Crystal  Symmetry  System  Functional  Remark  Result  measured
Ca₂LaLu  #99  -  HSE06  -  E_f 0.05 eV/atom  -
Hf₂TiN₂  #166  -  PBEsol  -  c33 384.6 GPa; c44 111.9 GPa; polarization-averaged intraband plasma energy 2.388 eV; intraband plasma energy for polarisation parallel to the basal plane 2.119 eV; unscreened plasma frequency along c 2.850 eV; ⟨ρλ⟩ (orientational average) 26.64 10⁻¹⁶ Ω m²  -
Bi₂Te₂O₇  #12  -  PBEsol  -  K0 35 GPa  -
Hf₂Cr₃Mn  #166  +1.2% uniaxial strain along [11-20]  HSE06  without LO-TO splitting  maximum zone-center phonon frequency (no LO-TO splitting) 350 cm^-1  -
Heusler ScCu2In  Fm-3m  -  PBEsol  without LO-TO splitting  maximum zone-center phonon frequency (no LO-TO splitting) 236 cm^-1  -
hafnium(IV) oxide (HfO₂)  #31  -  r2SCAN  -  cell volume per atom 11.1 Å³/atom  HfO2 (P21/c): volume = 11.53 Å³/atom (diffraction)
ordered In₀.₂Ga₀.₄Al₀.₄As  #44  -  r2SCAN  -  E_f -0.51 eV/atom  -
ZrGaAl₂  #139  -  r2SCAN-L  -  E_f -0.49 eV/atom  -
ordered Sc₀.₅Al₀.₅N  #156  at 5 GPa  PBE0  -  calculated band-gap energy 5.25 eV  -
TiNbCN  #166  -  HISS+SOC  -  density of states N(E) averaged over approximately EF ± 0.2 eV 0.246 states/eV per atom  -
InGa₂TeSe₂  #156  +2.4% biaxial strain in the (0001) plane  r2SCAN+D3(BJ)  without LO-TO splitting  maximum zone-center phonon frequency (no LO-TO splitting) 283 cm^-1  -
LuSbS₄  #15  -  HSE06  -  calculated band-gap energy 0.91 eV  -
Pt₃SSe₂Te₃  #156  -  rVV10  without LO-TO splitting  maximum zone-center phonon frequency (no LO-TO splitting) 255 cm^-1  -
YHfPt₄Ge₂  #187  -  r2SCAN  -  bulk resistivity at room temperature 15.4 uOhm cm  -
ordered Hf₁.₇₅Zr₀.₂₅Al  #8  -  PET-OMat-S (machine-learned potential)  -  E_f -0.18 eV/atom  -
Ag3VS2Se2  Cmm2  -  PBEsol  -  cell volume per atom 26.2 Å³/atom  -